L12 PtFe₃; DFT-LDA; near-Fermi-level density of states (DOS, window half-width ≈ 0.2 eV) 1.297 states/eV per atom; Fermi-surface average of v_F 2.940 10⁵ m/s; spin polarization near the Fermi level -33.21 %; maximum spin magnetic moment on a single atom 2.579 Bohr magnetons [observed: ordered moment = 2.7 μB (Cu3Au type, for Fe, 4.2 K, atomically ordered)]
monoclinic WMoS₂Te₂ in Pm, sheet, 2L; PBE+D3(BJ); near-Fermi-level density of states (DOS, window half-width ≈ 0.2 eV) 0.252 states/eV per atom
trigonal AgInSn(112̄0) surface in P3m1, d_slab = 5.2 Å; PET-OMAD-S (machine-learned potential); surface energy γ 0.55 J/m2
tetragonal YMnSi(100) surface in P4/nmm, d_slab = 3.9 Å; SevenNet-l3i5 (machine-learned potential); surface energy γ 1.72 J/m2
hexagonal Be₃Mg in P6̄m2; DFT (PBEsol); mean atomic volume 11.5 Å3/atom
rhombohedral HfZrC₂ in R3̄m; DFT (PBEsol); mean atomic volume 12.5 Å3/atom
beta-gallium monosulfide in P6₃/mmc, sheet, 1L; PBE+D3(BJ); cleavage energy E_cl 0.29 J/m2
tetragonal ScIrSi₃ in I4mm; DFT (PBEsol); ΔE_f -0.68 eV/atom
tetragonal AlAg in P4/mmm; EAM (force field); bulk modulus 105 GPa
monoclinic Sc₂InAl₃Mg₃O₁₂ in Cm; SevenNet-0 (machine-learned potential); bulk modulus 155 GPa
rhombohedral In₂PAs(112̄0) surface in R3m, d_slab = 8.5 Å; PBE+D3(BJ); CBM depth below vacuum 3.77 eV
Mo2S3Se in Cm; GFN1-xTB (tight binding) (remark: doubtful: it relaxed to a cell whose proportions differ from the given one's by over 8%); theoretical largest spacing between adjacent energy levels near the Fermi level 1.087 eV; theoretical highest occupied to lowest unoccupied eigenvalue gap 1.087 eV [observed: Mo2S3Se (alloy, P63/mmc): optical gap = 1.79 eV (1 layer, photoluminescence)]
face-centered cubic elemental tin; DFT (r2SCAN); mean atomic volume 27.4 Å3/atom [observed: Sn (I41/amd): volume = 27.05 Å³/atom (diffraction)]
monoclinic SnGe₂Si₃N₈ in Pm, substitutional Hf impurity at the Si site (site 1 of 3), 1 of 6 replaced; DFT (r2SCAN); unit cell dimension a 8.093 Å; unit-cell edge length b 3.111 Å; lattice constant c 8.007 Å; average distance from the impurity site to the 4 nearest atoms 2.009 Å; relative variation of the volume per atom 5.004 %
ZrSSe in C2/m, sheet, 2 layers; HSE06@PBE; valence band maximum below the vacuum level 6.39 eV
hexagonal titanium(112̄0) surface in P6/mmm, d_slab = 6.9 Å; DFT (r2SCAN) (remark: doubtful: it includes the strain energy of another functional's geometry); surface energy γ 2.35 J/m2 [observed: Ti (phase not stated): mean surface energy = 1.7 J/m² (high temperature, printed temperature unit doubtful)]
orthorhombic SiGe in Pmma; HSE06@PBE; theoretical E_gap 0.84 eV [observed: Si0.5Ge0.5 (alloy, amorphous): optical gap = 1.43 eV (film, hydrogenated a-Si,Ge:H, about 50 at.% Ge, magnetron sputtered, Tauc plot)]
monoclinic Bi₂Sb₂STeSe₄ in Pm; PBE+D3(BJ); mean atomic volume 27.8 Å3/atom
monoclinic Ga₄N₃As in Cm; GFN1-xTB (tight binding); mean atomic volume 15.4 Å3/atom
In2Ga3As5 in R3m, (11-20) surface, 4.1 Å film; DFT (PBEsol); average nearest-neighbor distance 2.441 Å; slab thickness between the outermost nuclei 2.829 Å; minimum distance between any two atoms 2.395 Å
cubic MgZn₇O₈ in Fm3̄m; PET-MAD-S 1.6 (machine-learned potential); mean atomic volume 9.7 Å3/atom
TiWO5 in Pmn21, (100) surface, 3.8 Å film; DFT (PBE); CBM depth below vacuum 4.25 eV
1T-hafnium(IV) selenide, substitutional Nb impurity at the Hf site, 1 of 9 replaced; PBE+D3(BJ); unit cell dimension a 3.681 Å; lattice constant c 6.077 Å; average distance from the impurity site to the 6 nearest atoms 2.620 Å; relative variation of the volume per atom -2.181 %
cubic Li₄Br₃Cl in Pm3̄m, substitutional Te impurity at the Br site, 1 of 12 replaced; PBE+D3(BJ); net spin magnetisation per cell 1 Bohr magnetons; maximum spin magnetic moment on a single atom 0.380 Bohr magnetons
monoclinic hafnium titanate(010) surface in P2₁/c, d_slab = 9.5 Å; DFT (PBE); CBM depth below vacuum 4.58 eV
rhombohedral Nb₃V₃As₂ in R32; rev-vdW-DF2 (remark: doubtful: it includes the strain energy of another functional's geometry); ΔE_f -0.34 eV/atom
monoclinic TeSe(100) surface in C2, d_slab = 22.0 Å; DFT (PBE); surface energy γ 0.34 J/m2
orthorhombic indium monobromide in Cmcm, substitutional Te impurity at the Br site, 1 of 12 replaced; rev-vdW-DF2; unit cell dimension a 4.589 Å; unit-cell edge length b 12.30 Å; lattice constant c 4.451 Å; average distance from the impurity site to the 5 nearest atoms 3.132 Å; relative variation of the volume per atom -2.425 %
hexagonal gallium(II) telluride, sheet, 3L; PBE+D3(BJ); CBM depth below vacuum 4.18 eV
alpha-stannous oxide, substitutional Sb impurity at the Sn site, doped with 6.25% antimony and biaxially strained by +0.5% in the (001) plane; DFT-LDA; near-Fermi-level density of states (DOS, window half-width ≈ 0.4 eV) 0.069 states/eV per atom
trigonal MgZnO₂ in P3m1; DFT-LDA; theoretical largest spacing between adjacent energy levels near the Fermi level 1.611 eV; theoretical highest occupied to lowest unoccupied eigenvalue gap 1.611 eV [observed: Mg0.5Zn0.5O (alloy): band gap = 4.5 eV (film, metastable solid solution)]
In4GaSb4As in Imm2; DFT (r2SCAN); mean atomic volume 32.5 Å3/atom